{"compound": "GeBi₂In₂Te₇", "space_group": "P3̄m1", "method": "DFT (LDA)", "average volume per atom [Å^3/atom]": 30.4}
{"compound": "ordered Sn₀.₁₂₅Si₀.₈₇₅C", "space_group": "P3m1", "system": "-3% uniaxial strain along [11-20]", "method": "SevenNet-l3i5 (machine-learned potential)", "average volume per atom [Å^3/atom]": 11.0}
{"compound": "TiWO5", "space_group": "Pm", "system": "at 5 GPa", "method": "DFT-PBEsol", "average volume per atom [Å^3/atom]": 11.5}
{"compound": "hexagonal Mg2Ni", "space_group": "P6222", "system": "-1.2% biaxial strain in the (10-10) plane", "method": "DFT-PBEsol", "average volume per atom [Å^3/atom]": 16.3, "experimental value": "unstrained Mg2Ni (P6222): volume = 17.25 Å³/atom (diffraction)"}